Crystal, Space group, System, measured, Theory, Remark, Result
MgZnSi₂O₆, #146, (101̄0) in-plane biaxial strain of +1.5%, -, rigid-ion Morse (force field), -, "energy relative to the unstrained cell 4.369 meV/atom; mean in-plane stress, positive in tension 4.831 GPa"
AgAu₂In, #216, -, -, GGA-PBEsol, -, energy of formation -0.1 eV per atom
SiC, #187, -, SiC (R3m): volume = 10.33 Å³/atom (diffraction), GFN1-xTB (tight binding), -, volume 16 Å³ per atom
Ni2Ge, P63/mmc, +3% uniaxial strain along [0001], -, DFT-LDA, -, density of states within about 0.2 eV of the Fermi level 0.618 states/eV per atom
HfTiO4, Pc, -, "HfTiO4 (orthorhombic alpha-PbO2 type, disordered, Pbcn): formation enthalpy = -2034 kJ/mol (powder, 298 K, oxide-melt solution calorimetry with tabulated oxide enthalpies)", r²SCAN, doubtful: it includes the strain energy of another functional's geometry, energy of formation -3.6 eV per atom
TiBr₃, -, "2D sheet, ε_biax = +0.75% in plane", -, MS2, -, electron affinity 4.7 eV
stishovite (SiO2), P42/mnm, -, -, r²SCAN, doubtful: it includes the strain energy of another functional's geometry, energy relative to the C2 structure 87.83 meV/atom
ordered Ga₀.₅Al₀.₅Sb, #12, (001) in-plane biaxial strain of -1%, -, SCAN, "doubtful: the k-mesh, or the interpolation on it, may be too coarse", density of states within about 0.2 eV of the Fermi level 0.335 states/eV per atom; mean Fermi velocity 10.08 10⁵ m/s
Sc₂O₂S, #139, -, -, GGA-PBE, -, hole mass (harmonic mean over directions) 0.637 m_e
SnZnS₂, #99, -, -, DFT-LDA, -, mean Fermi velocity 4.329 10⁵ m/s
BSbO4, I41/amd, -, -, GGA-PBE, -, mean electron mass 0.27 electron masses
La₂VFe₁₆, #160, -, -, GGA-PBE, -, volume 14 Å³ per atom
ilmenite NaSbO3, R-3, +1% biaxial strain in the (0001) plane, -, DFT-LDA, -, mean electron mass 0.37 electron masses
MgCdHgSe₃, #156, (112̄0) in-plane biaxial strain of +1.6%, -, mBJ, -, hole mass (harmonic mean over directions) 0.363 m_e
TiNbN2, I41/amd, -, -, DFT-LDA, doubtful: it includes the strain energy of another functional's geometry, energy relative to the Pmm2 structure -121.1 meV/atom
MgAl2S2Se2, I41md, +3.6% biaxial strain in the (001) plane, -, PBE0, -, theoretical band gap 3.0 eV
cubic perovskite CaHfO₃, #221, under 2 GPa, -, GGA-PBE, -, volume 14 Å³ per atom
PtPd₂, #71, -, -, GGA-PBE, -, density of states within about 0.2 eV of the Fermi level 2.078 states/eV per atom; mean Fermi velocity 2.730 10⁵ m/s
KBiCl₄, -, 2D sheet, -, GGA-PBE, -, electron affinity 4.7 eV
MgSnGe₂O₄, #8, -, -, rev-vdW-DF2, -, mean electron mass 0.42 electron masses
Ti₃TaSi₄, #47, -, -, GGA-PBEsol, -, density of states within about 0.2 eV of the Fermi level 0.572 states/eV per atom
BiSbS₂I₂, #31, under uniaxial strain of +0.5% in the [100] direction, -, PBE+D3(BJ), -, lattice constant a 4.121 Å; lattice constant b 8.432 Å; lattice constant c 10.16 Å; density 6.103 g/cm³; mean distance to the nearest neighbour 2.772 Å; shortest distance from Bi to its first shell of neighbours 2.645 Å
PbBi2Te4, I-4m2, at 3 GPa, -, r²SCAN, -, volume 34 Å³ per atom
PdSeS, #29, (010) in-plane biaxial strain of -1.5%, -, rev-vdW-DF2, -, "mean in-plane stress, positive in tension -1.804 GPa"